{"formula": "tetragonal CoAlCu₂", "sg": "P4mm", "xc": "EAM (force field)", "remark": "doubtful: it relaxed to a cell whose proportions differ from the given one's by over 8%", "lowest optical phonon at the zone centre (negative if imaginary) [cm⁻¹]": 159.1}
{"formula": "rhombohedral Ba₂BiTaO₆", "sg": "R3̄", "case": "under biaxial strain of -1% in the (0001) plane", "xc": "LDA", "hole mass (harmonic mean over directions) [m_e]": 0.405, "energy relative to the unstrained cell [meV/atom]": 2.408, "mean in-plane stress, positive in tension [GPa]": -2.522}
{"formula": "trigonal copper indium oxide", "sg": "P3m1", "xc": "MACE-MPA-0 (machine-learned potential)", "volume [Å³/atom]": 15, "experiment": "CuInO2 (R-3m): volume = 13.60 Å³/atom (diffraction)"}
{"formula": "wurtzite aluminum phosphide", "sg": "P6₃mc", "xc": "HSE06@PBE", "calculated band gap [eV]": 2.7, "experiment": "AlP (phase not stated): band gap = 2.45 eV (approximate)"}
{"formula": "trigonal HfZrVN₃", "sg": "P3̄m1", "case": "ordering with P3̄m1 symmetry, 33% of pairs unlike", "xc": "PBE", "energy of formation [eV/atom]": -1.4}
{"formula": "hexagonal molybdenum diboride", "sg": "P6₃/mmc", "xc": "AM05", "density of states within about 0.2 eV of the Fermi level [states/eV per atom]": 0.205}
{"formula": "CdZnO2", "sg": "Cmmm", "xc": "LDA+U", "volume [Å³/atom]": 14}
{"formula": "tetragonal KSrZrNbO₆", "sg": "P4/nmm", "case": "under biaxial strain of +0.75% in the (001) plane", "xc": "r²SCAN", "strain normal to the (001) plane [%]": -0.322}